calcite-type AlBO₃, temperature: 300
functional: Boltzmann equation in r2SCAN
direction-averaged lattice contribution to the thermal conductivity at room temperature from Boltzmann transport theory at the r2SCAN level: 44.30 W m⁻¹ K⁻¹
lowest directional κL at room temperature (r2SCAN): 42.5 W m⁻¹ K⁻¹
lattice thermal conductivity anisotropy ratio κ_max/κ_min at room temperature (BTE, r2SCAN): 1.06
average relative linewidth ⟨Γ/ω⟩ at room temperature from the r2SCAN phonon Boltzmann equation: 0.55 %
off-diagonal fraction κOD/κL at room temperature (BTE, r2SCAN): 1.04 %

ZnAs (space group Pbca), temperature: 300
functional: Boltzmann equation in r2SCAN
direction-averaged lattice contribution to the thermal conductivity at room temperature from Boltzmann transport theory at the r2SCAN level: 3.37 W m⁻¹ K⁻¹
lowest principal lattice thermal conductivity at room temperature from the phonon Boltzmann equation with r2SCAN force constants: 2.90 W m⁻¹ K⁻¹
lattice thermal conductivity anisotropy ratio κ_max/κ_min at room temperature (BTE, r2SCAN): 1.25
average relative linewidth ⟨Γ/ω⟩ at room temperature from the r2SCAN phonon Boltzmann equation: 3.89 %
off-diagonal fraction κOD/κL at room temperature (BTE, r2SCAN): 6.07 %
measured: thermal conductivity = 2 W/(m K) (295 K, total conductivity measured at 2-400 K)

Sn13Te10S3 (space group R3), temperature: 300
functional: Boltzmann equation in r2SCAN+rVV10
direction-averaged lattice contribution to the thermal conductivity at room temperature from Boltzmann transport theory at the r2SCAN level: 0.71 W m⁻¹ K⁻¹
lowest principal lattice thermal conductivity at room temperature from the phonon Boltzmann equation with r2SCAN force constants: 0.59 W m⁻¹ K⁻¹
lattice thermal conductivity anisotropy ratio κ_max/κ_min at room temperature (BTE, r2SCAN): 1.31
average relative linewidth ⟨Γ/ω⟩ at room temperature from the r2SCAN phonon Boltzmann equation: 8.00 %
off-diagonal fraction κOD/κL at room temperature (BTE, r2SCAN): 51.69 %

ordered WSe₀.₈S₁.₂ (space group R3m), temperature: 300
functional: Boltzmann equation in r2SCAN+D4
direction-averaged lattice contribution to the thermal conductivity at room temperature from Boltzmann transport theory at the r2SCAN level: 90.11 W m⁻¹ K⁻¹
mean relative phonon linewidth at room temperature (dispersion-corrected r2SCAN): 0.2 %
off-diagonal fraction κOD/κL at room temperature (BTE, r2SCAN): 0.00 %

LiGaGe₂Si₅As₂ (space group P31m), temperature: 300
functional: Boltzmann equation in r2SCAN+rVV10
direction-averaged lattice contribution to the thermal conductivity at room temperature from Boltzmann transport theory at the r2SCAN level: 11.49 W m⁻¹ K⁻¹
smallest principal value of the lattice thermal conductivity tensor at room temperature from r²SCAN with van der Waals interactions: 2.13 W m⁻¹ K⁻¹
r2SCAN+rVV10 anisotropy ratio (max/min) of the lattice thermal conductivity at room temperature: 7.6
mean relative phonon linewidth at room temperature (dispersion-corrected r2SCAN): 1.4 %

HfZrO4 (space group I-4m2), temperature: 300
functional: Boltzmann equation in r2SCAN
direction-averaged lattice contribution to the thermal conductivity at room temperature from Boltzmann transport theory at the r2SCAN level: 13.89 W m⁻¹ K⁻¹
lowest directional κL at room temperature (r2SCAN): 6.89 W m⁻¹ K⁻¹
lattice thermal conductivity anisotropy κ_max/κ_min at room temperature (r2SCAN): 2.5
mean relative phonon linewidth at room temperature (r2SCAN): 1.7 %
off-diagonal fraction κOD/κL at room temperature (BTE, r2SCAN): 2.01 %

NaBeP (space group P6̄m2), temperature: 300
functional: Boltzmann equation in r2SCAN+rVV10
direction-averaged lattice contribution to the thermal conductivity at room temperature from Boltzmann transport theory at the r2SCAN level: 14.61 W m⁻¹ K⁻¹
smallest principal value of the lattice thermal conductivity tensor at room temperature from r²SCAN with van der Waals interactions: 6.22 W m⁻¹ K⁻¹
r2SCAN+rVV10 anisotropy ratio (max/min) of the lattice thermal conductivity at room temperature: 3
mean relative phonon linewidth at room temperature (dispersion-corrected r2SCAN): 1.0 %
off-diagonal fraction κOD/κL at room temperature (BTE, r2SCAN): 0.00 %

ZnPt₃O₇ (space group R3̄), temperature: 300
functional: Boltzmann equation in r2SCAN
direction-averaged lattice contribution to the thermal conductivity at room temperature from Boltzmann transport theory at the r2SCAN level: 51.34 W m⁻¹ K⁻¹
lowest directional κL at room temperature (r2SCAN): 7.77 W m⁻¹ K⁻¹
lattice thermal conductivity anisotropy κ_max/κ_min at room temperature (r2SCAN): 9.4
mean relative phonon linewidth at room temperature (r2SCAN): 0.5 %
off-diagonal fraction κOD/κL at room temperature (BTE, r2SCAN): 0.76 %

MgPtO₃ (space group R3̄), temperature: 300
functional: Boltzmann equation in r2SCAN
direction-averaged lattice contribution to the thermal conductivity at room temperature from Boltzmann transport theory at the r2SCAN level: 21.06 W m⁻¹ K⁻¹
lowest directional κL at room temperature (r2SCAN): 13.7 W m⁻¹ K⁻¹
lattice thermal conductivity anisotropy ratio κ_max/κ_min at room temperature (BTE, r2SCAN): 1.80
average relative linewidth ⟨Γ/ω⟩ at room temperature from the r2SCAN phonon Boltzmann equation: 0.84 %
off-diagonal fraction κOD/κL at room temperature (BTE, r2SCAN): 0.98 %

BiRhSe (space group Pbca), temperature: 300
functional: Boltzmann equation in r2SCAN+rVV10
direction-averaged lattice contribution to the thermal conductivity at room temperature from Boltzmann transport theory at the r2SCAN level: 11.19 W m⁻¹ K⁻¹
lowest principal lattice thermal conductivity at room temperature from the phonon Boltzmann equation with r2SCAN force constants: 9.18 W m⁻¹ K⁻¹
lattice thermal conductivity anisotropy ratio κ_max/κ_min at room temperature (BTE, r2SCAN): 1.39
average relative linewidth ⟨Γ/ω⟩ at room temperature from the r2SCAN phonon Boltzmann equation: 0.33 %
off-diagonal fraction κOD/κL at room temperature (BTE, r2SCAN): 0.86 %

CdZnTeSe (space group R3m), temperature: 300, grain: 50
functional: Boltzmann equation in r2SCAN
direction-averaged lattice contribution to the thermal conductivity at room temperature from Boltzmann transport theory at the r2SCAN level: 6.89 W m⁻¹ K⁻¹
lowest principal lattice thermal conductivity at room temperature from the phonon Boltzmann equation with r2SCAN force constants: 6.37 W m⁻¹ K⁻¹
lattice thermal conductivity anisotropy ratio κ_max/κ_min at room temperature (BTE, r2SCAN): 1.12
average relative linewidth ⟨Γ/ω⟩ at room temperature from the r2SCAN phonon Boltzmann equation: 1.77 %
off-diagonal fraction κOD/κL at room temperature (BTE, r2SCAN): 1.02 %
average lattice thermal conductivity at room temperature for a grain size of 50 nm (r2SCAN): 2.7 W m⁻¹ K⁻¹

ZnB₄Se₃ (space group P4̄3m), temperature: 300, grain: 20
functional: Boltzmann equation in r2SCAN
direction-averaged lattice contribution to the thermal conductivity at room temperature from Boltzmann transport theory at the r2SCAN level: 27.96 W m⁻¹ K⁻¹
lowest principal lattice thermal conductivity at room temperature from the phonon Boltzmann equation with r2SCAN force constants: 27.96 W m⁻¹ K⁻¹
lattice thermal conductivity anisotropy ratio κ_max/κ_min at room temperature (BTE, r2SCAN): 1.00
average relative linewidth ⟨Γ/ω⟩ at room temperature from the r2SCAN phonon Boltzmann equation: 0.78 %
off-diagonal fraction κOD/κL at room temperature (BTE, r2SCAN): 1.16 %
average lattice thermal conductivity at room temperature for a grain size of 20 nm (r2SCAN): 8.3 W m⁻¹ K⁻¹

Rb₉In₄As₇ (space group P1̄), temperature: 300
functional: Boltzmann equation in r2SCAN+rVV10
direction-averaged lattice contribution to the thermal conductivity at room temperature from Boltzmann transport theory at the r2SCAN level: 0.37 W m⁻¹ K⁻¹
lowest principal lattice thermal conductivity at room temperature from the phonon Boltzmann equation with r2SCAN force constants: 0.32 W m⁻¹ K⁻¹
lattice thermal conductivity anisotropy ratio κ_max/κ_min at room temperature (BTE, r2SCAN): 1.25
mean relative phonon linewidth at room temperature (dispersion-corrected r2SCAN): 4.6 %

Ag2CdSiTe4 (space group I-42m), temperature: 300
functional: Boltzmann equation in r2SCAN+rVV10
direction-averaged lattice contribution to the thermal conductivity at room temperature from Boltzmann transport theory at the r2SCAN level: 0.73 W m⁻¹ K⁻¹
lowest principal lattice thermal conductivity at room temperature from the phonon Boltzmann equation with r2SCAN force constants: 0.61 W m⁻¹ K⁻¹
lattice thermal conductivity anisotropy ratio κ_max/κ_min at room temperature (BTE, r2SCAN): 1.30
average relative linewidth ⟨Γ/ω⟩ at room temperature from the r2SCAN phonon Boltzmann equation: 5.42 %
off-diagonal fraction κOD/κL at room temperature (BTE, r2SCAN): 14.00 %

Lu₂CrTh₃O₁₂ (space group Cmmm), temperature: 300
functional: Boltzmann equation in r2SCAN
direction-averaged lattice contribution to the thermal conductivity at room temperature from Boltzmann transport theory at the r2SCAN level: 5.50 W m⁻¹ K⁻¹
lowest directional κL at room temperature (r2SCAN): 2.25 W m⁻¹ K⁻¹
lattice thermal conductivity anisotropy κ_max/κ_min at room temperature (r2SCAN): 3.2
mean relative phonon linewidth at room temperature (r2SCAN): 2.7 %
off-diagonal fraction κOD/κL at room temperature (BTE, r2SCAN): 12.62 %

α-NaAlO2 (space group R-3m), temperature: 300
functional: Boltzmann equation in r2SCAN
direction-averaged lattice contribution to the thermal conductivity at room temperature from Boltzmann transport theory at the r2SCAN level: 22.97 W m⁻¹ K⁻¹
lowest directional κL at room temperature (r2SCAN): 13.3 W m⁻¹ K⁻¹
lattice thermal conductivity anisotropy ratio κ_max/κ_min at room temperature (BTE, r2SCAN): 2.10
average relative linewidth ⟨Γ/ω⟩ at room temperature from the r2SCAN phonon Boltzmann equation: 1.10 %
off-diagonal fraction κOD/κL at room temperature (BTE, r2SCAN): 1.00 %

TaBO4 (space group I41/amd), temperature: 300, grain: 1000
functional: Boltzmann equation in r2SCAN
direction-averaged lattice contribution to the thermal conductivity at room temperature from Boltzmann transport theory at the r2SCAN level: 46.08 W m⁻¹ K⁻¹
lowest principal lattice thermal conductivity at room temperature from the phonon Boltzmann equation with r2SCAN force constants: 43.14 W m⁻¹ K⁻¹
lattice thermal conductivity anisotropy ratio κ_max/κ_min at room temperature (BTE, r2SCAN): 1.20
average relative linewidth ⟨Γ/ω⟩ at room temperature from the r2SCAN phonon Boltzmann equation: 0.65 %
off-diagonal fraction κOD/κL at room temperature (BTE, r2SCAN): 0.99 %
direction-averaged κL (r2SCAN, phonon BTE, 300 K, grain size 1000 nm): 35.23 W m⁻¹ K⁻¹

Sn2Se3 (space group Pnma), temperature: 300
functional: Boltzmann equation in r2SCAN+rVV10
direction-averaged lattice contribution to the thermal conductivity at room temperature from Boltzmann transport theory at the r2SCAN level: 1.38 W m⁻¹ K⁻¹
lowest principal lattice thermal conductivity at room temperature from the phonon Boltzmann equation with r2SCAN force constants: 0.48 W m⁻¹ K⁻¹
lattice thermal conductivity anisotropy ratio κ_max/κ_min at room temperature (BTE, r2SCAN): 6.30
average relative linewidth ⟨Γ/ω⟩ at room temperature from the r2SCAN phonon Boltzmann equation: 2.41 %
off-diagonal fraction κOD/κL at room temperature (BTE, r2SCAN): 10.39 %

Cd2SnSiAs4 (space group I-4), temperature: 300, grain: 50
functional: Boltzmann equation in r2SCAN
direction-averaged lattice contribution to the thermal conductivity at room temperature from Boltzmann transport theory at the r2SCAN level: 6.11 W m⁻¹ K⁻¹
lowest principal lattice thermal conductivity at room temperature from the phonon Boltzmann equation with r2SCAN force constants: 5.65 W m⁻¹ K⁻¹
lattice thermal conductivity anisotropy ratio κ_max/κ_min at room temperature (BTE, r2SCAN): 1.12
average relative linewidth ⟨Γ/ω⟩ at room temperature from the r2SCAN phonon Boltzmann equation: 1.21 %
off-diagonal fraction κOD/κL at room temperature (BTE, r2SCAN): 1.19 %
average lattice thermal conductivity at room temperature for a grain size of 50 nm (r2SCAN): 2 W m⁻¹ K⁻¹

AuScO₂ (space group R3̄m), temperature: 300
functional: Boltzmann equation in r2SCAN
direction-averaged lattice contribution to the thermal conductivity at room temperature from Boltzmann transport theory at the r2SCAN level: 17.55 W m⁻¹ K⁻¹
lowest principal lattice thermal conductivity at room temperature from the phonon Boltzmann equation with r2SCAN force constants: 15.52 W m⁻¹ K⁻¹
lattice thermal conductivity anisotropy ratio κ_max/κ_min at room temperature (BTE, r2SCAN): 1.39
average relative linewidth ⟨Γ/ω⟩ at room temperature from the r2SCAN phonon Boltzmann equation: 1.60 %
off-diagonal fraction κOD/κL at room temperature (BTE, r2SCAN): 0.82 %

stishovite (SiO₂) (space group P4₂/mnm), temperature: 300
functional: Boltzmann equation in r2SCAN
direction-averaged lattice contribution to the thermal conductivity at room temperature from Boltzmann transport theory at the r2SCAN level: 83.96 W m⁻¹ K⁻¹
lowest directional κL at room temperature (r2SCAN): 66.2 W m⁻¹ K⁻¹
lattice thermal conductivity anisotropy ratio κ_max/κ_min at room temperature (BTE, r2SCAN): 1.81
average relative linewidth ⟨Γ/ω⟩ at room temperature from the r2SCAN phonon Boltzmann equation: 0.46 %
off-diagonal fraction κOD/κL at room temperature (BTE, r2SCAN): 0.42 %
measured: thermal conductivity = 80 W/(m K) (single crystal, 295 K, time-domain thermoreflectance)